Lu4Ir2AgAuC2 (I4/mmm, no. 139) by r2SCAN meta-GGA => electronic DOS in a window of about ±0.2 eV centered on the Fermi energy 0.245 states/eV per atom
CoInO4 (P21/c) by DFT (PBEsol) => ΔEf -1.00 eV atom⁻¹
NaSrInF6 (P312), on the lattice of NaSrGaF6 by PET-MAD-S 1.6 (machine-learned potential) (remark: without LO-TO splitting) => highest Γ-point phonon frequency 538 cm⁻¹
SrIrZn (Imma, no. 74) by HISS+SOC => computed band gap 0.00 eV
ordered YOBr0.5I0.5 (P4mm, no. 99) by rVV10 => CBM effective mass 0.51 m_e
HfMoZn4 (F-43m, no. 216) by HSE06 hybrid DFT => electronic DOS in a window of about ±0.2 eV centered on the Fermi energy 0.343 states/eV per atom
CdCoS2 (P-4m2, no. 115) by DFT-LDA (remark: not the ground state) => magnetic moment per atom 0.75 Bohr magnetons per atom
GeAl2O4 (Ama2, no. 40) by HSE06+BSE => binding energy of the lowest zero-momentum exciton 0.857 eV, first bright exciton energy EX 4.558 eV, n_BSE(589 nm) 1.953
MnIn (Pm-3m) by PBEsol+DMFT (remark: not the ground state) => maximum long-time d-shell magnetic moment in the paramagnetic phase 3.274 Bohr magnetons, largest instantaneous d-shell moment m_inst 3.457 Bohr magnetons
Zr2AuZn (P4/mmm, no. 123) by DFT-LDA => computed band gap 0.00 eV
BaPdAlSi2 (I4mm, no. 107) by DFT (PBEsol) => lowest q = 0 optical phonon frequency ν_opt (minus sign if imaginary) 86.95 cm⁻¹, phonon-limited in-plane resistivity ρab at 300 K 32.17 uOhm cm, c-axis electron-phonon resistivity at 300 K 24.18 uOhm cm, λep 0.531, average distance an electron travels between collisions at 300 K 7.277 nm
scheelite SrWO4 (I41/a, no. 88), uniaxial ε_[110] = +1.6%, ε⊥ = 0 by HSE06 hybrid DFT => computed band gap 6.05 eV
Sc2Mn2Ni3Rh (Fmmm, no. 69) by DFT (PBEsol) => electronic DOS in a window of about ±0.2 eV centered on the Fermi energy 0.501 states/eV per atom, DOS spin polarization near EF -61.76 %, highest spin magnetic moment among all atomic sites 3.560 Bohr magnetons
TiCo2Pt (P4/mmm) by HSE06 hybrid DFT (remark: doubtful) => electronic DOS in a window of about ±0.2 eV centered on the Fermi energy 0.250 states/eV per atom, DOS spin polarization near EF -62.09 %, highest spin magnetic moment among all atomic sites 1.688 Bohr magnetons
K2PdSe2 (Immm) by optB86b-vdW => cell volume per atom 26.7 Å3/atom
Mg3In2 (P-3m1, no. 164) by r2SCAN meta-GGA (remark: doubtful) => electronic DOS in a window of about ±0.2 eV centered on the Fermi energy 0.364 states/eV per atom
Ca2RuH6 (Fm-3m, no. 225) by PBEsol+DMFT => maximum long-time d-shell magnetic moment in the paramagnetic phase 0.000 Bohr magnetons, largest instantaneous d-shell moment m_inst 1.194 Bohr magnetons
Mg2ScZn (F-43m, no. 216) by PET-OMat-S (machine-learned potential) => isotropic shear modulus μ (Hill approximation) 33.68 GPa, Young's modulus (Voigt–Reuss–Hill average) 82.52 GPa, C11 74.19 GPa, C12 37.93 GPa, C44 50.93 GPa, isotropic Poisson ratio (VRH) 0.225
BeCuAlSe3 (Cm, no. 8) by HSE06 hybrid DFT => computed band gap 2.44 eV
LuScTa2O8 (I-4m2) by DFT-LDA => cell volume per atom 13.1 Å3/atom
Hf2Pd3Pt3 (Fmmm, no. 69) by PET-OMAD-S (machine-learned potential) => isotropic shear modulus μ (Hill approximation) 101.9 GPa, Young's modulus (Voigt–Reuss–Hill average) 262.2 GPa, ω_max(Γ) of the simulation cell 195.4 cm⁻¹, formation energy referenced to the Pm-3m phases of HfPd3 and HfPt3 -21.40 meV atom⁻¹, isotropic Poisson ratio (VRH) 0.287, longitudinal sound speed in the polycrystalline material 4.506 km/s
Ga2AlBP4 (R3m, no. 160) by HSE06 hybrid DFT => computed minimum direct band gap 1.666 eV
Ca2AuN (R-3m, no. 166) by mTASK (remark: doubtful) => hole effective mass (harmonic mean over directions) 2.774 m_e
KNa2PO3S (Cm, no. 8) by SevenNet-l3i5 (machine-learned potential) => cell volume per atom 17.2 Å3/atom
α-VIr (Cmmm), +1.2% uniaxial strain along [010] by r2SCAN meta-GGA => cell length a 5.713 Å, cell parameter along the b axis 6.809 Å, lattice parameter c 2.803 Å, calculated density 14.81 g cm⁻³, mean nearest-neighbour distance 2.489 Å, shortest Ir–X distance (X in the first shell) 2.649 Å [experiment: VIr (Cmmm): a = 5.791, b = 6.756, c = 2.796 Å (diffraction, on the paper's own axes)]
BaN6 (Fddd, no. 70) by HISS => computed band gap 5.48 eV
NaGaSi (P4/nmm, no. 129) by WC (remark: doubtful) => electronic DOS in a window of about ±0.2 eV centered on the Fermi energy 0.134 states/eV per atom
Rb2TeF4Br2 (I4/mmm, no. 139) by r2SCAN meta-GGA => ΔEf -2.17 eV atom⁻¹
La3YO (Pm-3m) by DFT (PBEsol) (remark: without LO-TO splitting) => highest Γ-point phonon frequency 292 cm⁻¹
SrCdF4 (Cmc21, no. 36) by DFT (PBEsol) => ΔEf -2.99 eV atom⁻¹
LiVTe2 (P63/mmc, no. 194), -1% equibiaxial strain in (0001) by HSE06 hybrid DFT => cell length a 3.613 Å, lattice parameter c 14.71 Å, calculated density 6.256 g cm⁻³, mean nearest-neighbour distance 2.728 Å, shortest Te–X distance (X in the first shell) 2.672 Å, maximum first-shell bond length around tellurium 2.894 Å
Sr4CaS5 (I4/mmm) by WC => cell volume per atom 26.1 Å3/atom